{"compound": "Co2RuPtSi8", "space_group": "Pmm2", "method": "r2SCAN", "heat of formation [eV/atom]": -0.39}
{"compound": "Zn2Cd2S3Se", "space_group": "P3m1", "system": "+1.5% isotropic strain within the (0001) plane", "method": "Stillinger-Weber (force field)", "atomic volume [Å³/atom]": 23.1}
{"compound": "MgAl4GeN6", "space_group": "Cm", "method": "PBEsol", "heat of formation [eV/atom]": -1.22}
{"compound": "Hf2ZrTiO8", "space_group": "I-42m", "system": "+3% biaxial strain in the (001) plane", "method": "r2SCAN0", "calculated smallest valence-to-conduction band gap at the same k-point [eV]": 5.934}
{"compound": "B2 CsBr", "method": "PBEsol", "remark": "without LO-TO splitting", "highest-frequency Γ mode without LO–TO splitting [1/cm]": 69, "measured": "highest zone-centre phonon 76.39 cm⁻¹ (measured phonon dispersion)"}
{"compound": "Pb2Cs2Cl3I3", "space_group": "Pmm2", "system": "at p = 1.5 GPa", "method": "PBE", "longest I bond length in the first coordination shell [angstrom]": 3.193, "volume change [%]": -7.536}
{"compound": "AlBN2", "space_group": "P3m1", "system": "at p = 16 GPa", "method": "AM05", "atomic volume [Å³/atom]": 7.7}
{"compound": "rhombohedral V2O3", "method": "PBE", "atomic volume [Å³/atom]": 9.9, "measured": "volume 9.91 Å³/atom (diffraction)"}
{"compound": "SnGe2SiO8", "space_group": "Pmmm", "system": "-1.5% isotropic strain within the (001) plane", "method": "MACE-MPA-0 (machine-learned potential)", "atomic volume [Å³/atom]": 9.8}
{"compound": "SiSn", "space_group": "P63/mmc", "method": "optB88-vdW", "remark": "doubtful: it includes the strain energy of another functional's geometry", "heat of formation [eV/atom]": 0.41}
{"compound": "Pb2SbBr", "space_group": "P3m1", "method": "PBE", "hole effective mass m_h* harmonically averaged over directions [m0]": 0.480}
{"compound": "LiAlSbNbO6", "space_group": "Pm", "method": "r2SCAN", "calculated VBM–CBM gap [eV]": 3.08}
{"compound": "hexagonal La2O3", "space_group": "P-3m1", "method": "vdW-DF-C09", "atomic volume [Å³/atom]": 16.0, "measured": "La2O3 (Ia-3): volume 18.62 Å³/atom (diffraction)"}
{"compound": "Zr3N4", "space_group": "I-43d", "method": "PBEsol", "minimum optical phonon frequency ω_min at the Γ point (imaginary modes negative) [1/cm]": 59.64, "orientationally averaged electronic relative permittivity ε_r,∞": 7.373, "isotropically averaged refractive index n(λ → ∞)": 2.715, "n_e − n_o": 0.000, "measured": "Zr3N4 (phase not stated): refractive index 3.2"}
{"compound": "tetragonal HfO2", "system": "uniaxial strain ∥ [001]: +2.4%", "method": "AM05", "total energy per atom referenced to zero strain [meV per atom]": 5.473, "uniaxial tensile stress (negative in compression) [GPa]": 6.368}
{"compound": "SnFeSc10Ge6", "space_group": "P-31m", "method": "PBE", "heat of formation [eV/atom]": -0.63}